Computed values

rSCAN gives L12 Ni3Ge an atomic volume of 11.0 Å³/atom.
In the lab, ZrC (Fm-3m) shows a volume of 12.98 Å³/atom (298 K, diffraction). PET-OMat-S (machine-learned potential) gives rock-salt ZrC (Fm-3m) an atomic volume of 13.1 Å³/atom.
r²SCAN predicts that MgAlB4 (P6/mmm) has an atomic volume of 8.9 Å³/atom.
In the lab, unstrained Ni3Sn (P63/mmc) shows a volume of 12.89 Å³/atom (diffraction). DFT-LDA gives Ni3Sn (P63/mmc) (+1.6% biaxial strain in the (10-10) plane) an atomic volume of 12.3 Å³/atom.
Stillinger-Weber (force field) predicts that triclinic Cd2Hg4Se3S3 (P1) has an atomic volume of 26.5 Å³/atom.
GGA-PBEsol predicts that GeC (R3m) has an atomic volume of 11.9 Å³/atom.
In the lab, SnO2 (P42/mnm) shows a volume of 11.97 Å³/atom (diffraction). GGA-PBEsol predicts that rutile SnO2 (P42/mnm) has an atomic volume of 12.2 Å³/atom.
In experiments on SrF2 (Fm-3m), the volume is 15.54 Å³/atom (diffraction). DFT-LDA predicts that fluorite-type SrF2 has an atomic volume of 15.1 Å³/atom.
GGA-PBEsol gives triclinic CdZnSi2SbP3 (P1) (at a pressure of 6 GPa) an atomic volume of 20.2 Å³/atom.
SevenNet-0 (machine-learned potential) predicts that monoclinic Ag3InGa2Te6 (C2) has an atomic volume of 32.9 Å³/atom.
optPBE-vdW gives rhombohedral Hg3ZnS3Te (R3m) an atomic volume of 27.8 Å³/atom.
As measured, unstrained SiS2 (I-42d) has a volume of 21.34 Å³/atom (diffraction). DFT-LDA predicts that HP1-SiS2 (+0.8% uniaxial deformation along [010]) has an atomic volume of 21.6 Å³/atom.
PBE0 gives orthorhombic K2BaCdBiSb (I212121) an atomic volume of 40.6 Å³/atom.
HISS gives V2Tl (I4/mmm) an atomic volume of 15.8 Å³/atom.
In experiments on MgWO4 (P2/c), the volume is 11.00 Å³/atom (diffraction). HSE gives wolframite-type MgWO4 (P2/c) an atomic volume of 10.9 Å³/atom.
rVV10 predicts that Al4Te2SeS (R3m) has an atomic volume of 27.8 Å³/atom.
r²SCAN gives triclinic LiTe (P-1) an atomic volume of 27.8 Å³/atom.
r2SCAN+D3(BJ) gives rhombohedral RaSrS2 (R-3m) an atomic volume of 31.3 Å³/atom.
r²SCAN gives tetragonal BaRuNiGe2 (I-4m2) an atomic volume of 20.8 Å³/atom.
HSE predicts that rhombohedral Al5P2As2Sb (R3m) (at a pressure of 6 GPa) has an atomic volume of 21.6 Å³/atom.
When unstrained NiSi (Pnma) is measured, the volume is 12.10 Å³/atom (diffraction). DFT-LDA gives MnP-type NiSi (Pnma) (-3% uniaxial deformation along [001]) an atomic volume of 11.3 Å³/atom.
HSE gives orthorhombic CaO3 (Aea2) an atomic volume of 12.3 Å³/atom.
PBEsol+D3(BJ) gives rhombohedral CsBaN3O6 (R3) an atomic volume of 18.0 Å³/atom.
r2SCAN+D3(BJ) gives trigonal ZrSSe (P3m1) an atomic volume of 24.1 Å³/atom.
MS-B86bl gives orthorhombic PtIrNi2Al4 (Pmm2) an atomic volume of 13.0 Å³/atom.
HSE predicts that tetragonal Au2AgAl (P4/mmm) has an atomic volume of 16.8 Å³/atom.
TM gives rhombohedral Pd3S2 (R32) an atomic volume of 16.9 Å³/atom.
As measured, AlN (P63mc) has a volume of 10.43 Å³/atom (diffraction). TM gives B1 AlN an atomic volume of 8.2 Å³/atom.
r²SCAN predicts that monoclinic MgCdHgZnTe4 (Pm) has an atomic volume of 33.2 Å³/atom.
PET-OMat-S (machine-learned potential) gives trigonal Co2Ni (P-3m1) an atomic volume of 10.8 Å³/atom.
HSE gives monoclinic Ba2Sr2AsSe2I (P2/m) an atomic volume of 36.2 Å³/atom.
GGA-PBEsol gives orthorhombic Rb2MgI3Cl (Immm) an atomic volume of 37.6 Å³/atom.